First-principles data

formula & symmetry & system & theory & result & experiment \\
\hline
tetragonal strontium chromate(VI) (SrCrO$_4$) & No. 141 & same cell size and shape as CaCrO$_4$ & hybrid DFT (HSE06) & calculated direct band gap 3.708 eV & - \\
trigonal La$_3$As$_2$S & No. 164 & - & DFT-PBEsol & calculated energy gap 0.00 eV & - \\
orthorhombic AlScN$_2$ & No. 25 & - & DFT-PBEsol & E$_{form}$ -1.60 eV per atom & - \\
InGa2Al2As5 & I-4m2 & -3% uniaxial strain along [110] & DFT (r2SCAN) & calculated energy gap 1.05 eV & - \\
Ti2MnRu & Fm-3m & - & DFT (LDA) & E$_{form}$ -0.51 eV per atom & - \\
hexagonal cadmium monosulfide (CdS) & No. 186 & - & OFR2 & cell volume per atom 25.0 A^3/atom & CdS (F-43m): volume = 24.81 Å³/atom (diffraction) \\
tetragonal Zn$_2$BeS$_2$Se & No. 119 & - & SOGGA & cell volume per atom 18.2 A^3/atom & - \\
monoclinic Sn$_4$SiGe$_3$ & No. 8 & [001] axis strained uniaxially by +0.5% & GFN1-xTB (tight binding) & cell volume per atom 28.1 A^3/atom & - \\